Simulation summary

[PET-OMat-S (machine-learned potential)] Al4PBi2Sb (Pmm2) (remark: without LO-TO splitting): highest optical phonon frequency at Γ = 352 cm^-1
[EAM (force field)] Fe8PtNi3 (P-3m1) (remark: without LO-TO splitting): highest optical phonon frequency at Γ = 280 cm^-1
[PBE+D3(BJ)] PtSe2 (platinum(IV) selenide) (P-3m1), lattice fixed to that of PtS2 (remark: without LO-TO splitting): highest optical phonon frequency at Γ = 243 cm^-1
[DFT-PBEsol] ZrNF (F-43m) (remark: without LO-TO splitting): highest optical phonon frequency at Γ = 521 cm^-1
[GFN1-xTB (tight binding)] Ga2PAs (Pmn21) (remark: without LO-TO splitting): highest optical phonon frequency at Γ = 321 cm^-1
[DFT-PBEsol] Ga2AlAsSb2 (P3m1), biaxially strained by +1.5% in the (0001) plane, cell otherwise fixed (remark: without LO-TO splitting): highest optical phonon frequency at Γ = 343 cm^-1
[DFT-PBE] BeHgZn2S4 (beryllium mercury zinc sulfide) (P3m1) (remark: without LO-TO splitting): highest optical phonon frequency at Γ = 579 cm^-1
[PBE+D3(BJ)] AlB3P4 (Imm2) (remark: without LO-TO splitting): highest optical phonon frequency at Γ = 1016 cm^-1
[DFT-PBE] zircon-type YAsO4 (I41/amd), +0.8% uniaxial strain along [100] (remark: without LO-TO splitting): highest optical phonon frequency at Γ = 833 cm^-1; vs measured: unstrained YAsO4 (I41/amd): highest zone-centre phonon = 896 cm⁻¹ (Raman)
[PBE+D4] CaCuOSe (Pmmm) (remark: without LO-TO splitting): highest optical phonon frequency at Γ = 393 cm^-1
[PET-MAD-S 1.6 (machine-learned potential)] TaWMo2P4 (P3m1) (remark: doubtful: it relaxed to a cell whose proportions differ from the given one's by over 8%; without LO-TO splitting): highest optical phonon frequency at Γ = 511 cm^-1
[GFN1-xTB (tight binding)] SnSi3C2Ge2 (Cm) (remark: without LO-TO splitting): highest optical phonon frequency at Γ = 763 cm^-1
[PET-OMat-S+D3(BJ) (machine-learned potential)] CaMgAsI (Pmm2), (001)-plane biaxial strain: +2% (remark: without LO-TO splitting): highest optical phonon frequency at Γ = 331 cm^-1
[DFT-PBEsol] ordered Mg0.5Zn0.5Se (R3m), at 1.5 gigapascals (remark: without LO-TO splitting): highest optical phonon frequency at Γ = 306 cm^-1
[DFT (LDA)] GeBiSbSe4 (I-4m2) (remark: without LO-TO splitting): highest optical phonon frequency at Γ = 136 cm^-1
[SevenNet-l3i5 (machine-learned potential)] CdZnIn4O8 (F-43m) (remark: without LO-TO splitting): highest optical phonon frequency at Γ = 591 cm^-1
[DFT-PBEsol] Ba2H3NO6 (P-62m), +2.4% biaxial strain in the (0001) plane (remark: without LO-TO splitting): highest optical phonon frequency at Γ = 3650 cm^-1
[DFT-PBE] wurtzite SiGe (P63mc) (remark: without LO-TO splitting): highest optical phonon frequency at Γ = 395 cm^-1; vs measured: Si0.5Ge0.5 (diamond-type random alloy, Fd-3m): highest zone-centre phonon = 490 cm⁻¹ (film, 300 K, Raman scattering)
[MACE-MPA-0 (machine-learned potential)] Fe-Ru compound FeRu (P4/mmm) (remark: without LO-TO splitting): highest optical phonon frequency at Γ = 159 cm^-1
[Tersoff (force field)] ordered Ge0.75Si0.25 (R3m), +1.2% shear deformation between [0001] and [11-20] (remark: without LO-TO splitting): highest optical phonon frequency at Γ = 429 cm^-1
[DFT (r2SCAN)] Mg2Cd2CaZnSe6 (Cm) (remark: without LO-TO splitting): highest optical phonon frequency at Γ = 301 cm^-1
[DFT (r2SCAN)] MgS (magnesium sulphide) (P3m1), (0001)-plane biaxial strain: -1% (remark: without LO-TO splitting): highest optical phonon frequency at Γ = 431 cm^-1; vs measured: unstrained MgS (Fm-3m): highest zone-centre phonon = 240 cm⁻¹ (infrared spectroscopy)
[MACE-MPA-0 (machine-learned potential)] Ag2PdSn (F-43m) (remark: without LO-TO splitting): highest optical phonon frequency at Γ = 134 cm^-1
[DFT-PBE] PbZrO3 (lead zirconium oxide) (P4mm) (remark: without LO-TO splitting): highest optical phonon frequency at Γ = 536 cm^-1